When MgCd2Te3 (P3m1) is calculated with PBEsol, the lowest optical phonon at the zone centre (negative if imaginary) is 26.58 cm⁻¹, the mean lattice thermal conductivity at 300 K is 4.796 W/(m K), the lattice thermal conductivity across the c axis at 300 K is 5.096 W/(m K), the lattice thermal conductivity along the c axis at 300 K is 4.197 W/(m K) and the mean lattice thermal conductivity at 300 K with a single isotope of each element is 4.883 W/(m K).
When InSbSe3 (Cmc2_1) (uniaxial ε_[100] = +3%, ε⊥ = 0) is calculated with PBEsol+D3(BJ) (remark: doubtful: the gap is so narrow that the bands may be crossed or inverted), the calculated band gap is 0.11 eV. When unstrained InSbSe3 (Pnma) is measured, the band gap is 0.92 eV (optical measurement).